Calculated properties

1. Ni3Si in Pm-3m: rVV10 cell parameter a 3.524 Å [measured: a = 3.5 Å (L1_2)]
2. yellow InCl: r2SCAN meta-GGA cell parameter a 12.358 Å [measured: a = 12.37 Å (cubic)]
3. sphene (CaTiSiO5) in C2/c: r²SCANh elastic modulus C33 265 GPa, elastic modulus C44 55.5 GPa, elastic modulus C66 74.7 GPa
4. NaH3Se2O6 in P21/c, geometry optimized with r2SCAN: DD-RSH-CAM with spin-orbit coupling calculated Eg^dir 8.25 eV [measured: optical gap = 4.9 eV (single crystal, 298 K, approximate value, optical absorption edge)]
5. cubic perovskite KZnF3: optB88-vdW elastic modulus C33 134 GPa, elastic modulus C44 33.9 GPa, elastic modulus C66 33.9 GPa [measured: C44 = 38.1 GPa]
6. Bi2ZnB2O7 in Pba2: revPBE+D3 calculated Eg^dir 2.75 eV
7. Ruddlesden–Popper Sr3Ti2O7 in I4/mmm: rev-vdW-DF2 average volume per atom 13 Å³ per atom [measured: volume = 12.92 Å³/atom (diffraction)]
8. GdFe3(BO3)4 in R32: r²SCAN+rVV10 spin moment at the Gd site 6.90 μB, spin moment at the Fe site 3.94 μB
9. Bi2MnTe4 in R-3m: BLYP (remark: it relaxed far from the starting structure; without LO-TO splitting) highest Γ-point phonon frequency 136 cm⁻¹
10. SiB6 in Pm-3m: revPBE+D3 (remark: D3 may have made this false) average volume per atom 10 Å³ per atom [measured: volume = 10.06 Å³/atom (diffraction)]
11. rock-salt YbS in Fm-3m: optB86b-vdW (remark: without LO-TO splitting) highest Γ-point phonon frequency 232 cm⁻¹ [measured: zone-centre TO phonon = 203 cm⁻¹ (77 K, IR)]
12. orthorhombic CaGeO3 perovskite: BLYP elastic modulus C33 270 GPa, elastic modulus C44 100 GPa, elastic modulus C66 121 GPa
13. shandite-type Co3Sn2S2: r²SCANh magnetic moment 0.4 μ_B/atom [measured: saturation moment per atom = 0.1286 μB (single crystal, 2 K, SQUID magnetometry)]
14. hcp Hf: DFT (PBEsol) longitudinal sound velocity 3.71 km/s, vT 2.03 km/s, Debye characteristic temperature 242 K [measured: longitudinal speed of sound = 3.67 km/s (298 K), transverse speed of sound = 2000 m/s (hcp), Debye temperature = 252 K (hex)]
15. (NH4)6Sb4(SO4)3F12 in P3, single point on the HSE06+D3 geometry: HSE06 hybrid DFT high-frequency dielectric constant ε∞ 2.44
16. NdAlO3 in R-3c: PBE0 static dielectric constant ε0 24 [measured: static permittivity = 22 (powder, microwave permittivity)]
17. alpha-Ti3AlC2: r²SCAN0 average volume per atom 12 Å³ per atom
18. beta-FeSO4: r²SCAN+D3 (remark: D3 may have made this false; in its own antiferromagnetic order) magnetic moment 0.0 μ_B/atom
19. Ag2PdO2 in Immm, geometry optimized with r2SCAN: evGW0 calculated bandgap energy 1.0 eV
20. marcasite-type RuP2 in Pnnm: DFT (PBEsol) cell parameter a 5.102 Å, b lattice parameter 5.869 Å, unit-cell parameter c 2.862 Å [measured: a = 5.117, b = 5.891, c = 2.871 Å (diffraction, on the paper's own axes)]
21. CsHoZnTe3 in Cmcm, structure from r2SCAN with the rVV10 vdW correction: mBJ (remark: 4f levels left out) calculated bandgap energy 2.1 eV [measured: band gap = 2.12 eV (approximate value)]
22. SrSn2Se4 in Fdd2: rev-vdW-DF2 (remark: it relaxed far from the starting structure) ΔHf -0.8 eV per atom
23. NaCl-type YbAs: revTPSS ΔHf -1.3 eV per atom [measured: formation enthalpy = -61.8 kcal/mol (NaCl structure)]
24. orpiment (As2S3) in P21/c: DFT (PBEsol) ΔHf -0.1 eV per atom [measured: formation enthalpy = -92 kJ/mol (with the value derived for the crystal, at 298 K, by fluorine combustion calorimetry)]
25. alamosite (PbSiO3): r²SCANh calculated Eg^dir 4.21 eV
26. BaSi2O5 in Pnma: r²SCAN+D3 static dielectric constant ε0 7 [measured: static permittivity = 6.7 (polycrystal, 92% dense, Hakki-Coleman resonator)]
27. rock-salt EuO: vdW-DF3-opt2 average volume per atom 16 Å³ per atom [measured: volume = 17.01 Å³/atom (diffraction)]
28. body-centered cubic W: rev-vdW-DF2 average volume per atom 16 Å³ per atom [measured: volume = 15.85 Å³/atom (diffraction)]
29. BeSO4 in I-4: HSE06 hybrid DFT calculated Eg^dir 9.21 eV
30. TbN in Fm-3m: DFT-LDA average volume per atom 14 Å³ per atom [measured: volume = 15.01 Å³/atom (diffraction)]
31. dhcp La: rev-vdW-DF2 bulk elastic modulus 27 GPa [measured: bulk modulus = 24 GPa (dhcp)]
32. ZrS3 in P21/m: DFT (PBEsol) (remark: without LO-TO splitting) highest Γ-point phonon frequency 514 cm⁻¹ [measured: highest zone-centre phonon = 530 cm⁻¹ (ZrSe3 type, Ag mode, S-S pair stretch, Raman)]